With r²SCAN+rVV10, we obtain for In2Cs3Sb3 (space group Cmcm) a theoretical smallest direct gap of 0.28 eV and a theoretical E_g (with SOC) of 0.21 eV.
Calculations on YTlFr2F6 (space group Fm-3m) with r2SCAN yield a F 2p orbital occupancy per atom of 5.7 and a centroid of the occupied F 2p PDOS (E_VBM = 0) of -2.60 eV.
Calculations on RuCuAgO4 (space group Imma) with r²SCAN+U yield an average Bader volume of Ag of 18.1 Å3, an average Bader volume of Cu of 10.5 Å3, an average Bader volume of Ru of 10.2 Å3 and an average Bader volume of O of 11.6 Å3.
Calculations on AgCuY2 (space group Fm-3m) with r2SCAN yield an Y 4d orbital occupancy per atom of 2.2, a centre of gravity of the occupied Y 4d states with respect to the Fermi energy of -1.88 eV, a Cu 3d orbital occupancy per atom of 9.7, a centre of gravity of the occupied Cu 3d states with respect to the Fermi energy of -3.00 eV, an Ag 4d orbital occupancy per atom of 9.7 and a centre of gravity of the occupied Ag 4d states with respect to the Fermi energy of -5.41 eV.
Calculations on Y2Zr2O7 (space group P21) with r2SCAN yield a non-SOC r2SCAN band gap of 4.75 eV.
With r²SCAN+U, we obtain for Mn2Zn3Si4O14 (space group C2/c) an average Bader volume of Zn of 11.0 Å3, an average Bader volume of Mn of 8.2 Å3, an average Bader volume of Si of 2.7 Å3 and an average Bader volume of O of 14.3 Å3.
With r2SCAN, we obtain for Au5Sr2Ge3 (space group Ibam) a theoretical E_g (with SOC) of 0.00 eV.
Experimentally, TlC6OF5 (P-1) has a volume of 13.41 Å³/atom (213 K, diffraction). With r²SCAN+rVV10, we obtain for TlC6OF5 (space group P-1) a volume per atom of 13 Å^3/atom.
Calculations on CrF3·9H2O (space group R3) with r²SCAN+U+rVV10 yield a magnetization of 0.13 T.
Calculations on Al8CoSc2 (space group P4/mmm) with r2SCAN yield a ρλ figure of merit along the worst transport axis of 32.5 ×10⁻¹⁶ Ω m².
With r2SCAN, we obtain for KAg2C2O6 (space group P-1) a volume per atom of 15 Å^3/atom.
Calculations on C14H10BrNO2 (space group Cc) with r²SCAN+rVV10 yield a band-gap shift per unit pressure of -17.5 meV/GPa, a theoretical volumetric deformation potential of the energy gap of 0.21 eV, a theoretical direct band gap deformation potential ∂E_g,dir/∂ln V of 0.31 eV and a bulk modulus B of 11.9 GPa.
Calculations on Rh6Mg5P (space group Immm) with r2SCAN yield a C44 of 80.6 GPa, a C55 of 81.0 GPa and a C66 of 63.8 GPa.
With r²SCAN+U, we obtain for MgMnSe2O8 (space group I-4m2) a formation enthalpy of -1.4 eV/atom.
Calculations on Sr3Ag5In6 (space group Pmmn) with r2SCAN yield a ρλ figure of merit along the worst transport axis of 40.2 ×10⁻¹⁶ Ω m².
Calculations on Au2Pd6Nb (space group P42/mnm) with r2SCAN yield a reflectivity for light of wavelength 450 nm of 64 %, a reflectivity for light of wavelength 550 nm of 64 %, a reflectivity for light of wavelength 633 nm of 62 % and a reflectivity for light of wavelength 650 nm of 62 %.